DFT results

With r²SCAN, we obtain for the Cu2ZnAl2 (100) surface in Pmmn, No. 59 (8.1 Å thin film) an average nearest-neighbour interatomic distance of 2.458 Å, an extent of the slab's atomic coordinates along the surface normal of 6.291 Å and a min. internuclear distance of 2.438 Å.
Calculations on the HfTa2NbC4 (11-20) surface in R3m, No. 160 (7.9 Å thin film) with HSE06 yield a computed bandgap energy of 0.00 eV.
Calculations on the Au3Sn2Sb2 (110) surface in C2/m, No. 12 (4.0 Å thin film) with BLYP (remark: doubtful: it includes the strain energy of another functional's geometry) yield a surface energy per unit area of 0.16 J/m^2.
Calculations on the Mg3IrAu2 (110) surface in P4/mmm, No. 123 (6.6 Å thin film) with HSE06 (remark: doubtful) yield a density of states N(E) averaged over approximately EF ± 0.2 eV of 0.261 states/eV per atom.
With evGW@r2SCAN, we obtain for NaLi2AsO4 in Pmn21, No. 31 a computed widest DOS gap near the Fermi level EF of 8.325 eV and a computed HOMO-LUMO energy gap ΔEHL of 8.325 eV.
Calculations on the Ba3Pd2Ga2 (100) surface in Immm, No. 71 (8.7 Å thin film) with vdW-DF-cx yield an electron work function of 1.89 eV.
Calculations on Hf3NiO in Cmcm, No. 63 with r²SCAN yield an atomic volume of 15.4 A^3/atom.
Calculations on Y2ScRh3 in Cmmm, No. 65 with PET-OMat-S (machine-learned potential) yield a ΔEf of -0.87 eV atom⁻¹.
Calculations on SrPdAgAs2 in P4/nmm, No. 129 with vdW-DF yield a density of states N(E) averaged over approximately EF ± 0.2 eV of 0.294 states/eV per atom.
Calculations on Cu4Al3GaSe2Te6 in P1, No. 1 with r²SCAN yield a ΔEf of -0.44 eV atom⁻¹.
Calculations on a sheet of WMoS4 in Cmm2 (3 layers) with BEEF-vdW yield an EA of 4.45 eV.
With HSE06+D3(BJ), we obtain for Sb_{S} in 2H-TaS2 (sublattice concentration 1/16) (remark: doubtful: the cells may differ in a second way, such as a distortion that only some of them made, so their differences needn't come from the stated change) a density of states N(E) averaged over approximately EF ± 0.4 eV of 0.421 states/eV per atom.
Calculations on Si_{N} (site 2 of 3) in Al4N3P in Pm, No. 6 (sublattice concentration 1/12) with SevenNet-0 (machine-learned potential) yield a substitutional energy of 4.58 eV.
Calculations on NbAl in P4/nmm, No. 129 with PBEsol yield a K0 of 133 GPa.
With LDA, we obtain for Au4Ag5 in I4/mmm, No. 139 a density of states N(E) averaged over approximately EF ± 0.2 eV of 0.273 states/eV per atom.
Calculations on In4B4P2Sb5As in Fmm2, No. 42 with r²SCAN yield a density of 5.611 g cm⁻³, an average nearest-neighbour interatomic distance of 2.384 Å, a length of lattice vector a of 7.905 Å, a length of lattice vector b of 7.950 Å, a c of 23.51 Å and an average distance from Sb to its 2 nearest neighbors of 2.357 Å.
With r²SCAN, we obtain for Ta15ScNb14C15 in P31m, No. 157 a length of lattice vector a of 5.411 Å and a c of 24.87 Å.
With r²SCAN, we obtain for the CrNbCN (11-20) surface in R3m, No. 160 (6.1 Å thin film) (remark: doubtful) a surface energy per unit area of 2.79 J/m^2.
With OFR2, we obtain for MgBeCd2Te4 in Cm, No. 8 a me* of 0.13 mₑ.
Calculations on VGeO4 in I-4, No. 82 with HISS yield a computed HOMO-LUMO energy gap ΔEHL of 4.074 eV and a highest spin magnetic moment among all atomic sites of 0.812 Bohr magnetons.
With PBEsol, we obtain for In_{Sn} (site 2 of 2) in SnSiGe2 in Pmc21, No. 26 (sublattice concentration 1/8) (remark: doubtful) a substitutional energy of 0.32 eV.
Calculations on Ag substituting for Mg in MgTi3C in Pm-3m (1 in 7) with HSE06 yield a substitutional energy of -0.24 eV.
With PBEsol, we obtain for V2TiMoO8 in Cmm2, No. 35 a net magnetization of 0.27 μ_B/atom.
With r²SCAN, we obtain for La5CoAu2 in Pbam, No. 55 a length of lattice vector a of 9.035 Å, a length of lattice vector b of 12.84 Å, a c of 4.012 Å, a density of 8.190 g cm⁻³, an average nearest-neighbour interatomic distance of 2.895 Å and a min. internuclear distance of 2.643 Å.
With PBEsol, we obtain for Li2Cu2In8AsP3S8 in Pm, No. 6 an atomic volume of 23.0 A^3/atom.
Calculations on neutral V_{Br} in Na2HOBr in P21/m, No. 11 (30-atom simulation cell) with optB88-vdW (remark: doubtful: the moment doesn't fit the electron count, so bands are partly filled on this k-mesh) yield a net spin magnetisation per cell of 0.889 Bohr magnetons and a highest spin magnetic moment among all atomic sites of 0.110 Bohr magnetons.
With LDA, we obtain for a 2D sheet of AgPbI3 in Cmc21, No. 36 (number of layers: 1) a VBM depth below vacuum of 6.33 eV.
Calculations on Sb_{Te} in K3TaSeTe3 in R3m, No. 160 (sublattice concentration 1/12) with PBEsol yield a substitutional energy of 2.05 eV.
With r2SCAN+rVV10, we obtain for CoRu3Ni3 in Imm2, No. 44 a density of states N(E) averaged over approximately EF ± 0.4 eV of 1.145 states/eV per atom, a spin polarisation of the electronic states near the Fermi level of -20.75 % and a highest spin magnetic moment among all atomic sites of 2.063 Bohr magnetons.
Calculations on K_{Ba} in BaCuGe3 in I4mm, No. 107 (sublattice concentration 1/5) with HSE06 (remark: doubtful) yield a substitutional energy of 1.62 eV.
With optB88-vdW, we obtain for neutral V_{Ni} (11-fold site) in ScNi6P4 in P-6m2, No. 187 (33-atom cell, μi = μi(pure element)) (remark: doubtful: it includes the strain energy of another functional's geometry) a defect formation energy of 0.94 eV.
Calculations on NiO in R-3m, No. 166 with HSE06+SOC yield a computed widest DOS gap near the Fermi level EF of 4.862 eV, a computed HOMO-LUMO energy gap ΔEHL of 4.862 eV, a highest spin magnetic moment among all atomic sites of 1.602 Bohr magnetons and a maximum absolute m_orb over all atomic sites of 0.159 Bohr magnetons. In the lab, NiO (R-3m) shows a band gap of 3.5 eV (4 K, optical reflectivity) and an ordered moment of 2 μB (rhombohedral, for Ni, neutron diffraction).